Simulation summary

| formula | symmetry | case | functional | remark | result | experiment |
|---|---|---|---|---|---|---|
| Ag₂Se₃Ti | Imm2 | - | WC | - | calculated energy band gap 0.78 eV | - |
| AsK₃O₉Ta₂ | P3̄m1 | - | PBEsol | - | heat of formation -2.29 eV atom⁻¹ | - |
| Al₂ScZr₃ | P4̄m2 | using the ScZr₃Sn₂ cell parameters | AM05 | - | D(E) averaged from about 0.2 eV below to about 0.2 eV above E_F 0.882 states/eV per atom | - |
| Ca₂S₂SeSn | C2 | - | r2SCAN | - | mass per unit volume 3.815 g cm⁻³; mean NN distance 2.866 angstrom; cell length a 7.128 angstrom; b-axis length 12.43 angstrom; length of lattice vector c 7.129 angstrom; lattice angle β of the conventional cell 109.5 deg | - |
| CsH₉Mg₃Rb₂ | R3m | - | PBEsol | - | conduction-band effective mass 0.38 m0 | - |
| Al₈CoZr₂ | P4/mmm | - | r2SCAN | - | room-temperature resistivity 14.5 micro-ohm cm | - |
| CaSbSc | P4/nmm | - | HSE06 | doubtful: it includes the strain energy of another functional's geometry | heat of formation -0.92 eV atom⁻¹ | - |
| SrRhSn | P4/nmm | +2% uniaxial strain along [110] | r2SCAN | - | strain averaged over the two transverse directions -0.615 % | - |
| B₂CSe | I4̄2d | - | HLE16 | - | m_h* (harmonic average over directions) 0.364 m0 | - |
| BrCd₂ClF₄K₂ | I4mm | - | r2SCAN | - | lowest Γ-point phonon frequency excluding acoustic modes (imaginary reported as negative) 60.26 cm⁻¹; ε_∞ (isotropic average) 2.457; long-wavelength index of refraction (isotropic average) 1.567; double refraction (n_e − n_o) 0.076 | - |
| ordered MgS₀.₂Se₀.₂Te₀.₆ | R3m | under uniaxial strain of +1.6% in the [0001] direction | evGW0@r²SCAN | - | calculated direct gap E_g,dir 3.134 eV | - |
| Cs2SrCaCl6 | Fm-3m | - | r2SCAN | - | conduction-band effective mass 0.41 m0 | - |
| Mg2BeHgZn2Te6 | C2 | +2.25% shear strain between [100] and [010] | r2SCAN | without LO-TO splitting | highest-frequency Γ mode without LO–TO splitting 422 cm⁻¹ | - |
| ordered Cs₀.₅Rb₀.₅LiZnO₂ | C222 | under uniaxial strain of -1% in the [001] direction | MACE-MPA-0 (machine-learned potential) | - | strain energy per atom 0.449 meV/atom; axial stress under uniaxial loading (tensile positive) -0.935 GPa | - |
| InNb₃ | P4/mmm | - | HSE12s | - | calculated energy band gap 0.00 eV | InNb3 (Pm-3n): band gap 0 eV (a metal, no gap) |
| ZnTl2SnSb4 | I-42m | - | LDA | doubtful: it includes the strain energy of another functional's geometry | heat of formation 0.09 eV atom⁻¹ | - |
| MgZnSe2 | P-4m2 | - | PET-OMat-S (machine-learned potential) | - | V/N 25.3 A^3/atom | - |
| LaMg4Ge3 | P4/mmm | - | PET-OMAD-S (machine-learned potential) | - | bulk elastic modulus 54 GPa | - |
| ordered Ga₀.₂₅Al₀.₇₅P₀.₂₅As₀.₇₅ | P3m1 | - | PBEsol | doubtful | ε_∞ (isotropic average) 9.996; long-wavelength index of refraction (isotropic average) 3.162 | - |
| reidite-type hafnium(IV) silicate | - | under biaxial strain of +2.4% in the (110) plane | PBEsol | - | calculated energy band gap 4.70 eV | unstrained HfSiO4 (amorphous): band gap 6.0 eV |
| BaCaRh2Ge2 | P4mm | - | PBEsol | - | heat of formation -0.73 eV atom⁻¹ | - |
| ordered Sc₀.₅Al₀.₅N | Cmmm | - | PBEsol | - | calculated energy band gap 2.42 eV | - |
| ordered GaP₀.₈Sb₀.₂ | R3m | using the In₅P₄Sb cell parameters | HISS | - | calculated energy band gap 0.00 eV | - |
| sodium bromide | P4₂/mnm | - | MS1 | - | heat of formation -1.67 eV atom⁻¹ | NaBr (Fm-3m): formation enthalpy -361 kJ/mol, or -1.871 eV/atom (compiled standard enthalpy) |